Relaxed structures from a DFT study of interstitial Co in SrBi2Ta2O9 (Cmc21)

They can include metastable forms and reference structures, such as a clean host or a free molecule. Learned potentials proposed many of the starting structures, and made any amorphous part.

A periodic cell (Bi16CoO72Sr8Ta16, atomic moments summing to 1 μB), relaxed in r2SCAN with forces of up to 0.14 eV/Å left:
113
Lattice="0 0 -11.1166 0 11.1055 -5.5583 12.5713 -2.7764 0" pbc="T T T"
O 10.484 8.414 -15.558
O 1.698 8.379 -15.411
O 6.304 8.442 -15.111
O 12.569 3.918 -14.104
O 8.623 4.574 -14.118
O 3.954 7.35 -14.109
Ta 10.481 4.182 -14.027
Ta 2.109 6.96 -14.018
Sr 0.006 9.723 -13.997
Bi 7.559 6.724 -13.6
Bi 5.033 9.566 -13.575
Bi 4.981 4.012 -13.535
O 10.461 2.688 -12.769
O 2.134 5.482 -12.759
O 10.477 8.253 -12.779
O 1.711 2.734 -12.631
O 10.876 5.493 -12.631
O 1.703 8.277 -12.628
O 6.259 5.489 -12.366
O 6.318 8.251 -12.363
O 6.249 2.742 -12.305
O 3.955 3.818 -11.375
O 8.627 6.583 -11.361
Ta 10.501 1.372 -11.257
O 0.048 4.458 -11.299
O 3.958 9.357 -11.34
O 0.003 9.953 -11.317
O 8.651 1.042 -11.239
Sr 0.043 1.377 -11.23
Ta 2.102 4.175 -11.232
Ta 10.479 6.937 -11.249
Sr 0.01 6.953 -11.209
Ta 2.111 9.712 -11.238
Bi 7.554 -1.175 -10.809
Bi 5.015 1.534 -10.797
Bi 7.515 4.328 -10.783
Bi 5.04 7.122 -10.808
O 2.139 0.078 -9.958
O 10.511 2.869 -9.98
O 2.147 5.64 -9.953
O 10.474 8.417 -9.98
O 10.958 0.068 -9.858
O 10.863 5.617 -9.853
O 1.734 2.832 -9.848
O 1.714 8.383 -9.849
O 6.25 0.099 -9.55
O 6.298 2.833 -9.567
O 6.236 5.596 -9.594
O 6.23 8.267 -9.457
O 8.687 -0.941 -8.662
O 0.023 1.133 -8.554
O 8.611 4.505 -8.573
Ta 10.533 -1.362 -8.51
O 3.959 1.767 -8.496
Ta 10.474 4.181 -8.484
O 0 6.723 -8.531
Ta 2.105 6.966 -8.451
O 3.937 7.341 -8.485
Ta 2.112 1.407 -8.448
Sr 0.021 4.202 -8.446
Sr 12.568 6.961 -8.444
Bi 7.532 1.332 -8.123
Bi 7.481 6.702 -8.013
Bi 4.977 3.927 -7.94
Bi 4.966 9.558 -7.9
O 2.106 -0.078 -7.186
O 10.483 2.695 -7.209
O 2.079 5.47 -7.182
O 10.456 8.224 -7.219
O 10.913 -0.07 -7.071
O 1.673 2.729 -7.069
O 10.865 5.495 -7.072
O 1.689 8.286 -7.063
O 6.364 -0.093 -6.834
O 6.32 2.666 -6.789
O 6.221 5.451 -6.769
O 6.316 8.274 -6.754
Bi 8.023 -1.321 -5.982
O 8.651 0.954 -5.893
O 3.944 3.772 -5.81
O 3.94 9.343 -5.784
O 0.01 9.964 -5.752
Ta 10.494 1.394 -5.703
O 12.552 1.622 -5.707
Ta 2.119 4.149 -5.68
O 8.613 6.546 -5.738
Sr 0.002 6.934 -5.669
Ta 10.451 6.92 -5.698
Ta 2.074 9.715 -5.675
Sr 0 1.375 -5.646
Bi 7.532 4.341 -5.211
Bi 5.038 7.143 -5.201
Bi 5.181 1.414 -5.143
O 2.098 0.076 -4.396
O 10.411 2.863 -4.429
O 2.136 5.627 -4.408
O 10.788 0.047 -4.281
O 1.697 2.823 -4.291
O 10.884 5.606 -4.298
O 6.314 2.884 -3.991
O 6.267 5.653 -4.017
O 6.329 0.12 -3.799
Co 7.561 -1.587 -3.623
O 12.546 -1.608 -2.953
O 3.955 1.775 -2.969
Ta 10.481 -1.361 -2.886
Ta 2.117 1.42 -2.9
Sr 0.013 4.175 -2.884
O 8.712 -0.75 -2.439
Bi 7.549 1.323 -2.382
O 2.108 -0.074 -1.633
O 10.997 -0.029 -1.479
O 6.222 0.004 -1.127

A periodic cell (Bi16CoO72Sr8Ta16, charge +5, net moment 4 μB), relaxed in HSE06 with forces of up to 0.18 eV/Å left:
113
Lattice="0 0 -11.1166 0 11.1055 -5.5583 12.5713 -2.7764 0" pbc="T T T"
O 10.44 8.458 -15.545
O 1.693 8.376 -15.436
O 6.311 8.413 -15.055
O 3.923 7.338 -14.164
O 12.564 3.962 -14.109
O 8.623 4.536 -14.123
Ta 10.484 4.18 -14.025
Ta 2.08 6.969 -14.002
Sr 0.017 9.718 -14.008
Bi 7.485 6.617 -13.471
Bi 5.088 9.522 -13.533
O 10.46 2.687 -12.776
O 10.417 8.229 -12.768
O 2.056 5.532 -12.706
O 1.752 2.764 -12.643
O 10.844 5.469 -12.616
O 1.694 8.315 -12.636
O 6.046 5.336 -12.49
O 5.957 2.847 -12.366
O 6.244 8.157 -12.298
O 8.659 1.003 -11.366
Ta 10.504 1.326 -11.263
O 0.003 4.42 -11.279
O 8.665 6.394 -11.315
O 12.525 7.177 -11.295
Sr 0.048 1.381 -11.199
O 3.908 3.959 -11.216
Ta 2.02 4.183 -11.214
Sr -0.001 6.94 -11.24
Ta 10.538 6.986 -11.246
O 3.925 9.26 -11.21
Ta 2.06 9.701 -11.217
Co 5.73 4.177 -11.128
Bi 4.948 1.299 -10.656
Bi 8.606 4.28 -10.72
Bi 5.004 7.364 -10.663
Bi 7.596 -1.241 -10.637
O 10.371 2.968 -10.088
O 10.407 8.437 -9.978
O 2.072 0.044 -9.941
O 1.713 2.805 -9.86
O 6.133 2.955 -9.854
O 5.939 5.479 -9.927
O 2.026 5.63 -9.92
O 10.817 5.586 -9.877
O 1.632 8.365 -9.861
O 10.886 0.104 -9.824
O 6.264 0.048 -9.516
O 6.324 8.468 -9.509
O 8.681 4.537 -8.656
O 8.657 -0.963 -8.557
O 3.951 1.655 -8.582
O 3.932 7.364 -8.638
O 12.561 -1.637 -8.517
O 12.537 3.916 -8.533
Ta 2.1 6.968 -8.457
Ta 10.512 -1.353 -8.431
Ta 2.094 1.389 -8.443
Sr 0.053 4.15 -8.416
Sr 0.014 9.756 -8.422
Ta 10.613 4.178 -8.348
Bi 5.074 9.571 -7.861
Bi 7.663 1.143 -7.844
Bi 4.977 3.931 -7.807
Bi 7.603 6.799 -7.75
O 10.46 2.65 -7.242
O 2.109 5.529 -7.163
O 10.44 8.251 -7.227
O 2.092 -0.065 -7.131
O 10.901 -0.07 -7.052
O 1.737 2.742 -7.091
O 1.69 8.306 -7.092
O 10.869 5.494 -7.042
O 6.375 -0.187 -6.75
O 6.284 2.59 -6.813
O 6.309 5.393 -6.83
O 6.322 8.244 -6.716
O 8.634 6.605 -5.855
O 8.665 0.995 -5.827
O 3.946 3.815 -5.793
O 0.01 4.415 -5.777
O 12.53 7.193 -5.758
O 3.951 9.384 -5.757
Sr 0.048 1.407 -5.658
Ta 10.528 1.372 -5.653
Ta 2.083 4.17 -5.669
Ta 2.101 9.706 -5.675
Sr 0.041 6.948 -5.607
Ta 10.522 6.986 -5.638
Bi 5.082 1.407 -5.228
Bi 7.558 4.298 -5.167
Bi 7.622 -1.213 -5.114
Bi 5.001 7.142 -5.099
O 2.042 0.039 -4.374
O 10.48 2.873 -4.447
O 2.101 5.604 -4.369
O 10.896 0.066 -4.293
O 1.697 2.83 -4.308
O 10.831 5.641 -4.288
O 6.23 2.878 -4.101
O 6.36 0.115 -4.006
O 6.267 5.611 -4.045
O 3.93 1.738 -3.106
O 12.558 -1.603 -2.969
Ta 10.522 -1.37 -2.886
O 8.675 -0.836 -2.934
Ta 2.087 1.407 -2.896
Sr 0.029 4.202 -2.885
Bi 4.845 3.91 -2.825
Bi 7.614 1.108 -2.348
O 2.085 -0.037 -1.599
O 10.93 -0.05 -1.494
O 6.299 -0.066 -1.168

A periodic cell (Bi16CoO72Sr8Ta16, charge +4, net moment 3 μB), relaxed in HSE06 with forces of up to 0.12 eV/Å left:
113
Lattice="0 0 -11.1166 0 11.1055 -5.5583 12.5713 -2.7764 0" pbc="T T T"
O 10.437 8.456 -15.534
O 1.683 8.39 -15.421
O 6.326 8.36 -15.05
O 8.623 4.536 -14.164
O 3.925 7.329 -14.156
O 12.563 3.979 -14.082
Ta 10.481 4.198 -13.996
Ta 2.075 6.982 -13.992
Sr 0.019 9.742 -13.983
Bi 7.461 6.637 -13.511
Bi 5.082 9.505 -13.5
O 10.436 8.259 -12.759
O 10.471 2.717 -12.739
O 2.051 5.552 -12.692
O 1.806 2.792 -12.624
O 10.818 5.51 -12.621
O 1.716 8.335 -12.62
O 6.026 5.316 -12.52
O 5.838 2.81 -12.41
O 6.281 8.168 -12.294
O 8.649 0.968 -11.373
O 0.005 4.437 -11.266
O 8.627 6.546 -11.312
O 12.504 7.163 -11.262
O 3.96 9.421 -11.272
Sr 0.041 1.412 -11.195
Ta 10.463 1.39 -11.214
Co 5.691 4.105 -11.163
Ta 1.995 4.216 -11.196
Sr 12.565 4.211 -11.216
Ta 10.548 7.033 -11.235
Ta 2.131 9.722 -11.213
O 3.909 4.126 -11.088
Bi 4.95 1.202 -10.693
Bi 5.029 7.181 -10.72
Bi 7.607 -1.276 -10.627
Bi 8.399 4.532 -10.584
O 10.362 2.907 -9.984
O 6.297 5.392 -9.98
O 10.425 8.458 -9.954
O 2.063 0.056 -9.929
O 6.115 2.862 -9.925
O 10.74 5.582 -9.888
O 1.992 5.661 -9.89
O 10.881 0.106 -9.825
O 1.716 2.826 -9.848
O 1.703 8.391 -9.844
O 6.261 -0.002 -9.531
O 6.299 8.402 -9.534
O 8.649 -0.973 -8.562
O 3.948 1.623 -8.563
O 12.545 -1.61 -8.53
O 12.523 3.975 -8.542
O 8.665 4.597 -8.52
O 3.957 7.31 -8.494
Ta 10.528 -1.335 -8.438
Ta 2.103 1.404 -8.439
Sr 0.038 4.181 -8.404
Ta 2.129 6.991 -8.437
Sr 0.017 9.77 -8.436
Ta 10.611 4.178 -8.35
Bi 5.05 9.489 -7.901
Bi 7.687 1.127 -7.844
Bi 5.03 3.938 -7.836
Bi 7.631 6.794 -7.728
O 10.484 2.685 -7.195
O 10.432 8.258 -7.209
O 2.021 -0.033 -7.121
O 1.727 2.76 -7.083
O 2.032 5.551 -7.137
O 1.664 8.331 -7.079
O 10.885 -0.051 -7.048
O 10.887 5.516 -7.035
O 6.299 2.585 -6.839
O 6.31 5.403 -6.828
O 6.383 -0.191 -6.75
O 6.313 8.233 -6.71
O 8.66 1.03 -5.844
O 3.942 3.872 -5.83
O 8.634 6.6 -5.817
O 12.533 7.227 -5.751
O 3.938 9.379 -5.752
O 12.565 1.628 -5.747
Ta 2.084 4.183 -5.671
Ta 2.09 9.717 -5.67
Sr 0.047 1.413 -5.645
Ta 10.523 1.382 -5.63
Sr 0.033 6.943 -5.601
Ta 10.535 6.981 -5.629
Bi 5.108 1.357 -5.251
Bi 7.589 4.282 -5.171
Bi 7.578 -1.318 -5.137
Bi 4.998 7.135 -5.121
O 2.008 0.063 -4.361
O 10.481 2.871 -4.411
O 2.092 5.615 -4.357
O 10.873 0.072 -4.271
O 1.703 2.848 -4.293
O 10.853 5.643 -4.283
O 6.236 2.863 -4.135
O 6.256 5.583 -4.066
O 6.347 0.057 -4.021
O 3.936 1.717 -3.14
O 12.552 -1.574 -2.928
O 8.649 -0.867 -2.899
Ta 2.107 1.418 -2.895
Bi 4.859 3.933 -2.898
Sr 0.02 4.214 -2.868
Ta 10.529 -1.346 -2.844
Bi 7.617 1.041 -2.35
O 2.098 -0.016 -1.586
O 10.917 -0.021 -1.48
O 6.274 -0.092 -1.171

A periodic cell (Bi16CoO72Sr8Ta16, charge +3, net moment 2 μB), relaxed in HSE06 with forces of up to 0.11 eV/Å left:
113
Lattice="0 0 -11.1166 0 11.1055 -5.5583 12.5713 -2.7764 0" pbc="T T T"
O 10.413 8.453 -15.54
O 1.689 8.384 -15.423
O 6.315 8.406 -15.071
O 3.926 7.324 -14.152
O 12.57 3.977 -14.103
O 8.619 4.515 -14.111
Ta 10.473 4.196 -14.015
Ta 2.081 6.975 -13.997
Sr 0.018 9.732 -13.999
Bi 7.463 6.642 -13.473
Bi 5.089 9.523 -13.473
O 10.48 2.709 -12.766
O 10.408 8.246 -12.762
O 2.039 5.536 -12.705
O 1.718 2.77 -12.638
O 10.848 5.492 -12.618
O 1.716 8.327 -12.626
O 6.065 5.345 -12.467
O 5.982 2.734 -12.378
O 6.277 8.167 -12.299
O 8.648 1.045 -11.376
O 3.913 3.918 -11.315
O 8.667 6.441 -11.298
O 12.508 7.183 -11.277
O 3.957 9.459 -11.287
Sr 0.029 1.403 -11.197
Ta 10.501 1.366 -11.247
O 12.561 1.661 -11.25
Ta 2.075 4.186 -11.21
Sr 0.021 6.955 -11.23
Ta 10.556 7.012 -11.239
Ta 2.13 9.722 -11.22
Co 5.867 4.164 -11.069
Bi 4.952 1.307 -10.687
Bi 5.021 7.172 -10.696
Bi 7.576 -1.245 -10.642
Bi 8.553 4.383 -10.643
O 10.358 2.973 -10.052
O 10.405 8.45 -9.967
O 2.063 0.053 -9.934
O 1.718 2.815 -9.853
O 2.093 5.634 -9.911
O 10.816 5.595 -9.869
O 1.703 8.376 -9.856
O 10.856 0.115 -9.82
O 6.12 2.889 -9.783
O 6.162 5.473 -9.83
O 6.271 0.054 -9.522
O 6.288 8.426 -9.525
O 8.638 -0.963 -8.562
O 12.552 3.917 -8.565
O 8.703 4.57 -8.58
O 12.527 -1.617 -8.541
O 3.936 1.649 -8.527
O 3.954 7.345 -8.481
Ta 10.501 -1.344 -8.432
Ta 2.093 1.4 -8.442
Sr 0.05 4.156 -8.417
Ta 2.139 6.981 -8.441
Sr 0.026 9.773 -8.437
Ta 10.643 4.183 -8.347
Bi 7.639 1.148 -7.859
Bi 5.027 3.946 -7.897
Bi 5.054 9.518 -7.9
Bi 7.573 6.78 -7.795
O 10.484 2.669 -7.225
O 2.069 5.531 -7.151
O 10.457 8.259 -7.215
O 2.009 -0.042 -7.135
O 1.705 2.749 -7.085
O 1.653 8.311 -7.083
O 10.883 -0.062 -7.047
O 10.92 5.504 -7.04
O 6.292 2.62 -6.816
O 6.305 5.393 -6.826
O 6.357 -0.152 -6.746
O 6.317 8.239 -6.726
O 8.644 6.589 -5.887
O 8.661 1.027 -5.829
O 12.565 1.634 -5.759
O 3.932 3.809 -5.803
O 3.927 9.373 -5.765
Ta 2.097 4.172 -5.671
O 12.529 7.213 -5.735
Ta 2.087 9.713 -5.672
Sr 0.039 1.414 -5.647
Ta 10.517 1.381 -5.641
Sr 0.042 6.937 -5.591
Ta 10.51 6.987 -5.643
Bi 5.067 1.429 -5.239
Bi 7.521 4.295 -5.165
Bi 7.566 -1.235 -5.083
Bi 5.007 7.14 -5.102
O 2.017 0.057 -4.368
O 10.483 2.879 -4.432
O 2.097 5.611 -4.366
O 10.878 0.072 -4.278
O 1.686 2.84 -4.3
O 10.829 5.644 -4.287
O 6.217 2.874 -4.084
O 6.311 0.106 -3.992
O 6.268 5.627 -4.046
O 3.906 1.736 -3.091
O 12.548 -1.592 -2.965
Ta 10.486 -1.353 -2.873
O 8.645 -0.889 -2.94
Ta 2.059 1.415 -2.893
Sr 0.02 4.214 -2.871
Bi 4.841 3.873 -2.711
Bi 7.527 1.189 -2.302
O 2.067 -0.033 -1.593
O 10.906 -0.032 -1.488
O 6.269 -0.074 -1.154

A periodic cell (Bi16CoO72Sr8Ta16, charge +2, net moment 1 μB), relaxed in HSE06 with forces of up to 0.14 eV/Å left:
113
Lattice="0 0 -11.1166 0 11.1055 -5.5583 12.5713 -2.7764 0" pbc="T T T"
O 10.402 8.411 -15.524
O 1.681 8.374 -15.427
O 6.292 8.451 -15.098
O 3.918 7.344 -14.16
O 0.004 6.734 -14.106
Ta 10.473 4.19 -14.016
O 8.627 4.526 -14.001
Ta 2.08 6.967 -14.003
Sr 0.002 9.721 -14.016
Bi 5.074 9.574 -13.477
Bi 7.457 6.68 -13.447
O 10.4 8.245 -12.75
O 10.5 2.712 -12.738
O 2.075 5.524 -12.708
O 1.707 2.746 -12.64
O 10.893 5.495 -12.628
O 1.7 8.313 -12.629
O 6.012 5.503 -12.394
O 6.158 2.825 -12.29
O 6.28 8.236 -12.306
O 8.67 1.055 -11.357
O 3.92 3.831 -11.335
O 0.017 4.401 -11.296
O 8.673 6.39 -11.328
O 12.516 7.207 -11.293
O 3.94 9.468 -11.321
Ta 10.532 1.347 -11.243
Sr 0.025 1.373 -11.211
Ta 2.09 4.166 -11.22
Sr 0.029 6.924 -11.235
Ta 10.566 6.98 -11.237
Ta 2.112 9.72 -11.226
Co 5.998 4.255 -10.955
Bi 8.535 4.283 -10.845
Bi 7.564 -1.201 -10.656
Bi 4.972 1.431 -10.657
Bi 5 7.188 -10.729
O 10.493 2.859 -9.992
O 10.393 8.414 -9.964
O 2.057 0.047 -9.942
O 10.888 0.047 -9.854
O 1.702 2.808 -9.853
O 2.1 5.615 -9.92
O 10.882 5.588 -9.883
O 1.692 8.367 -9.867
O 6.125 5.573 -9.716
O 6.099 2.93 -9.626
O 6.287 0.109 -9.533
O 6.28 8.453 -9.547
O 8.707 4.509 -8.737
O 8.645 -0.945 -8.571
O 12.529 -1.64 -8.534
O 3.916 1.651 -8.538
O 12.558 3.917 -8.531
O 3.933 7.363 -8.496
Ta 10.487 -1.363 -8.441
Ta 2.069 1.393 -8.445
Sr 0.026 4.162 -8.431
Ta 10.605 4.172 -8.392
Ta 2.124 6.967 -8.442
Sr 0.018 9.751 -8.428
Bi 7.61 1.194 -7.865
Bi 5.002 3.938 -7.913
Bi 7.52 6.744 -7.893
Bi 5.058 9.52 -7.923
O 2.014 -0.054 -7.15
O 10.463 2.698 -7.191
O 2.097 5.51 -7.156
O 10.458 8.262 -7.204
O 10.881 -0.055 -7.069
O 1.691 2.742 -7.085
O 10.876 5.502 -7.068
O 1.656 8.297 -7.081
O 6.345 -0.126 -6.763
O 6.283 2.645 -6.769
O 6.312 5.366 -6.823
O 6.301 8.206 -6.776
O 8.627 6.575 -5.902
O 8.657 1.023 -5.827
O 12.556 1.64 -5.758
O 3.917 9.344 -5.771
Sr 0.026 1.409 -5.652
Ta 10.511 1.377 -5.651
O 3.914 3.764 -5.734
Ta 2.096 4.163 -5.666
Ta 10.47 6.967 -5.664
O 12.523 7.183 -5.737
Ta 2.08 9.705 -5.677
Sr 0.018 6.941 -5.615
Bi 5.031 1.508 -5.166
Bi 7.488 4.316 -5.175
Bi 7.55 -1.204 -5.117
Bi 4.999 7.173 -5.108
O 2.037 0.056 -4.376
O 10.462 2.848 -4.397
O 2.092 5.608 -4.371
O 10.881 0.05 -4.297
O 1.667 2.824 -4.298
O 10.808 5.606 -4.303
O 6.315 0.128 -3.992
O 6.23 2.893 -4.029
O 6.266 5.641 -4.017
O 12.546 -1.622 -2.976
O 3.914 1.74 -3.045
Ta 10.487 -1.363 -2.884
O 8.654 -0.889 -2.944
Ta 2.067 1.412 -2.894
Sr 0.019 4.203 -2.876
Bi 4.916 3.946 -2.571
Bi 7.547 1.185 -2.313
O 2.062 -0.051 -1.603
O 10.915 -0.049 -1.509
O 6.285 -0.08 -1.179

A periodic cell (Bi16CoO72Sr8Ta16, charge +1), relaxed in HSE06 with forces of up to 0.18 eV/Å left:
113
Lattice="0 0 -11.1166 0 11.1055 -5.5583 12.5713 -2.7764 0" pbc="T T T"
O 10.42 8.372 -15.491
O 1.695 8.377 -15.419
O 6.275 8.469 -15.129
O 3.922 7.343 -14.151
O 0.015 6.728 -14.102
Ta 10.487 4.192 -14.011
O 8.643 4.533 -13.968
Ta 2.086 6.965 -14.003
Sr 12.57 6.95 -14.029
Bi 5.054 9.56 -13.475
Bi 7.469 6.703 -13.448
O 10.552 2.719 -12.716
O 2.092 5.516 -12.711
O 10.423 8.278 -12.718
O 1.736 2.742 -12.63
O 10.922 5.527 -12.644
O 1.696 8.304 -12.626
O 6.077 5.486 -12.385
O 6.14 2.781 -12.292
O 6.26 8.22 -12.324
O 8.675 1.076 -11.356
O 3.932 3.867 -11.271
O 0.028 4.383 -11.31
O 8.68 6.44 -11.338
O 12.537 7.223 -11.301
O 3.933 9.443 -11.328
Sr 0.02 1.367 -11.219
Ta 10.539 1.357 -11.233
Ta 2.097 4.166 -11.214
Sr 0.024 6.914 -11.235
Ta 10.577 6.975 -11.233
Ta 2.103 9.72 -11.226
Co 6.131 4.23 -10.944
Bi 8.509 4.288 -10.937
Bi 7.55 -1.194 -10.673
Bi 4.963 1.459 -10.658
Bi 4.965 7.149 -10.727
O 10.899 0.002 -9.88
O 2.073 0.059 -9.949
O 10.585 2.765 -9.893
O 2.076 5.628 -9.924
O 10.931 5.592 -9.879
O 1.676 8.376 -9.864
O 10.425 8.395 -9.935
O 1.7 2.814 -9.845
O 6.118 2.906 -9.598
O 6.028 5.608 -9.594
O 6.268 8.423 -9.566
O 6.29 0.122 -9.547
O 8.722 4.526 -8.771
O 8.644 -0.961 -8.588
O 12.541 -1.639 -8.525
Ta 10.483 -1.366 -8.452
O 3.912 1.66 -8.537
O 12.567 3.927 -8.497
O 3.907 7.39 -8.518
Ta 2.064 1.394 -8.442
Sr 0.008 4.17 -8.438
Ta 10.585 4.175 -8.407
Ta 2.097 6.969 -8.437
Sr 0.011 9.754 -8.418
Bi 7.421 6.69 -8.058
Bi 4.995 3.941 -7.965
Bi 7.575 1.207 -7.887
Bi 5.027 9.507 -7.92
O 2.033 -0.063 -7.162
O 2.111 5.503 -7.157
O 10.463 8.278 -7.169
O 10.875 -0.03 -7.089
O 1.692 2.741 -7.077
O 10.443 2.747 -7.135
O 10.877 5.52 -7.078
O 1.656 8.294 -7.074
O 6.339 -0.135 -6.781
O 6.275 2.65 -6.777
O 6.302 5.354 -6.832
O 6.269 8.173 -6.818
O 8.653 1.007 -5.817
O 12.551 1.642 -5.759
O 8.624 6.541 -5.843
O 3.912 9.334 -5.798
Sr 0.012 1.414 -5.657
Ta 10.498 1.38 -5.652
O 3.906 3.752 -5.693
Ta 2.094 4.163 -5.663
Ta 10.433 6.946 -5.673
O 12.552 7.18 -5.731
Ta 2.063 9.711 -5.675
Sr 0.007 6.942 -5.623
Bi 5.017 1.554 -5.16
Bi 7.487 4.358 -5.2
Bi 7.532 -1.189 -5.125
Bi 5.008 7.174 -5.142
O 2.054 0.065 -4.386
O 10.459 2.824 -4.36
O 2.089 5.613 -4.375
O 10.882 0.036 -4.302
O 1.651 2.827 -4.294
O 10.832 5.58 -4.312
O 6.31 0.138 -3.997
O 6.228 2.914 -4.014
O 6.271 5.661 -4.021
O 3.912 1.758 -3.055
O 12.559 -1.62 -2.96
O 8.65 -0.913 -2.959
Ta 10.478 -1.361 -2.878
Ta 2.066 1.412 -2.897
Sr 0.014 4.199 -2.873
Bi 4.932 3.965 -2.531
Bi 7.515 1.206 -2.315
O 2.081 -0.055 -1.614
O 10.911 -0.046 -1.514
O 6.278 -0.09 -1.185

A periodic cell (Bi16CoO72Sr8Ta16, net moment 1 μB), relaxed in HSE06:
113
Lattice="0 0 -11.1166 0 11.1055 -5.5583 12.5713 -2.7764 0" pbc="T T T"
O 10.495 8.401 -15.517
O 1.7 8.385 -15.417
O 6.255 8.438 -15.085
O 8.647 4.531 -14.109
O 0.017 6.72 -14.08
O 3.919 7.331 -14.113
Ta 10.471 4.192 -14.02
Ta 2.072 6.963 -13.995
Sr 0.012 9.749 -14.018
Bi 4.947 3.924 -13.53
Bi 7.501 6.795 -13.497
Bi 4.999 9.524 -13.446
O 10.565 8.318 -12.764
O 10.5 2.754 -12.704
O 2.107 5.495 -12.737
O 1.722 2.744 -12.631
O 10.876 5.537 -12.635
O 1.7 8.293 -12.626
O 6.13 2.541 -12.431
O 6.301 5.406 -12.389
O 6.239 8.195 -12.326
O 8.645 6.909 -11.404
O 8.643 1.056 -11.321
O 3.937 3.793 -11.342
O 0.022 4.412 -11.311
Ta 10.571 7.003 -11.288
O 3.931 9.363 -11.329
O 0.036 9.991 -11.348
Sr 0.006 1.41 -11.224
Ta 10.471 1.401 -11.239
Ta 2.098 4.168 -11.219
Sr 0.004 6.924 -11.224
Ta 2.099 9.716 -11.22
Bi 7.363 4.142 -10.897
Bi 7.494 -1.236 -10.699
Bi 4.942 1.5 -10.635
Bi 5.036 7.079 -10.648
O 2.116 0.081 -9.958
O 2.12 5.638 -9.956
O 10.602 8.428 -9.953
O 10.898 0.055 -9.873
O 1.716 2.839 -9.855
O 10.513 2.832 -9.913
Co 8.927 5.791 -9.879
O 1.683 8.385 -9.853
O 10.93 5.608 -9.843
O 6.265 0.083 -9.56
O 6.287 5.602 -9.583
O 6.228 2.789 -9.506
O 6.259 8.439 -9.529
O 8.651 -1.017 -8.557
O 0.032 1.172 -8.556
O 3.923 1.751 -8.565
O 3.937 7.331 -8.555
Ta 10.487 -1.34 -8.484
O 0.044 6.684 -8.496
Ta 2.064 1.405 -8.438
Sr 0.013 4.181 -8.44
Ta 10.53 4.167 -8.423
Ta 2.088 6.961 -8.44
Sr 0.022 9.765 -8.424
O 8.687 4.535 -8.342
Bi 7.511 1.195 -7.926
Bi 5.017 3.961 -7.923
Bi 4.98 9.53 -7.882
Bi 7.456 6.795 -7.832
O 2.119 -0.062 -7.181
O 2.139 5.49 -7.175
O 10.497 8.283 -7.176
O 10.899 -0.02 -7.091
O 1.699 2.738 -7.075
O 10.534 2.727 -7.136
O 10.959 5.535 -7.069
O 1.705 8.295 -7.072
O 6.288 -0.132 -6.783
O 6.271 2.652 -6.768
O 6.241 5.409 -6.745
O 6.214 8.242 -6.701
O 8.663 1.021 -5.79
O 3.919 3.75 -5.779
O 8.659 6.592 -5.809
O 3.924 9.373 -5.778
Sr 0.012 1.411 -5.658
Ta 10.487 1.377 -5.671
Ta 2.086 4.168 -5.664
O 0.028 4.414 -5.748
Ta 10.497 6.94 -5.689
Ta 2.079 9.726 -5.665
O 0.023 9.995 -5.742
Sr 0.011 6.931 -5.647
Bi 5.009 1.569 -5.164
Bi 7.492 4.342 -5.159
Bi 7.51 -1.247 -5.139
Bi 4.979 7.118 -5.083
O 2.083 0.073 -4.392
O 10.499 2.833 -4.368
O 2.119 5.628 -4.392
O 10.907 0.053 -4.296
O 1.683 2.835 -4.295
O 10.884 5.604 -4.303
O 6.289 0.124 -4.008
O 6.241 2.905 -4.022
O 6.276 5.682 -4.018
O 3.914 1.8 -3.054
O 8.655 -1.044 -3.036
Ta 10.493 -1.361 -2.899
O 0.027 1.183 -2.927
Ta 2.072 1.417 -2.889
Sr 0.002 4.194 -2.868
Bi 7.486 1.171 -2.396
O 2.124 -0.059 -1.627
O 10.867 -0.015 -1.526
O 6.31 -0.169 -1.228
